According to PBE, the (10-10) surface of RbC8 (P6/mmm) (12.9 Å film) has a work function of 2.84 eV.
According to PBE, a Cr3S4-type FeS<sub>4</sub>Ti<sub>2</sub>(001) slab (C2/m) (5.3 Å film) has a work function of 4.43 eV.
At the PBEsol level, an alpha-Zr(11-20) slab (P6<sub>3</sub>/mmc) (4.8 Å film) shows a work function of 2.58 eV. As measured, Zr (P63/mmc) has a work function of 4.05 eV (thermionic).
At the PBEsol level, a fcc Rh(110) slab (4.0 Å film) shows a work function of 4.52 eV. Experimentally, it has a work function of 4.8 eV ((110) face).
According to LDA, a rhombohedral NiPt(11-20) slab (R-3m) (6.7 Å film) has a work function of 4.79 eV.
According to PBEsol, the (001) surface of B20 CoGe (P213) (4.6 Å film) has a work function of 4.62 eV.
At the PBEsol level, an orthorhombic AuCu(100) slab (Pmmn) (8.4 Å film) shows a work function of 4.83 eV.
According to PBEsol, the (100) surface of HfTiN (Cmmm) (10.4 Å film) has a work function of 3.63 eV.
At the PBE+SOC level, a (11-20)-oriented film of Bi (about 9 Å thick, with As for the outermost Bi) shows a work function of 4.59 eV.
According to vdW-DF-cx, the (0001) surface of hexagonal-diamond Ge (P63/mmc) (16.5 Å film, hydrogen-capped) has a work function of 4.21 eV.
According to PBEsol, the (100) surface of YSc5N6 (C2/m) (4.9 Å film) has a work function of 3.46 eV.
According to PBEsol, a two-dimensional structure of HfSn<sub>2</sub>Te<sub>6</sub> has a work function of 5.16 eV.
At the PBE level, a tetragonal N<sub>3</sub>NbTi<sub>2</sub>(001) slab (I4/mmm) (19.2 Å film) shows a work function of 3.18 eV.
According to PBE, a tetragonal Al<sub>3</sub>Au<sub>3</sub>Ni<sub>2</sub>(110) slab (P4mm) (4.6 Å film) has a work function of 4.54 eV.
According to optB86b-vdW, a (001)-oriented film of AgCu (about 9 Å thick, with In for the outermost Ag) has a work function of 4.36 eV.
According to LDA, Se substituting for Br (Se<sub>Br</sub>) in a sheet of BrC<sub>2</sub>IY<sub>2</sub> (1 in 4) (remark: doubtful) has a work function of 4.44 eV.
According to RPBE, a tetragonal FeRuScTa(110) slab (P4mm) (8.7 Å film) has a work function of 4.16 eV.
According to SCAN, a cubic Al<sub>2</sub>Ru(110) slab (Fm-3m) (10.2 Å film) has a work function of 4.49 eV.
According to r²SCAN, an orthorhombic Ge<sub>2</sub>Si<sub>2</sub>TaW(010) slab (Amm2) (4.6 Å film) has a work function of 4.50 eV.
According to PBEsol, an orthorhombic AuSn<sub>2</sub>(100) slab (Pbca) (10.4 Å film) has a work function of 4.31 eV.
At the PBEsol level, a B1 CdO(001) slab (7.1 Å film) (remark: doubtful) shows a work function of 4.99 eV.
According to PW91, the (001) face of wilkmanite (Ni<sub>3</sub>Se<sub>4</sub>) (15.8 Å film) has a work function of 5.12 eV.
According to PBE+D3(BJ), Bi substituting for Se (Bi<sub>Se</sub>) (6-fold site) in a sheet of LiSbSe<sub>2</sub> (1 in 16) (remark: doubtful) has a work function of 4.50 eV.
At the r²SCAN level, a gamma''-FeN(110) slab (7.4 Å film) (remark: doubtful) shows a work function of 4.96 eV.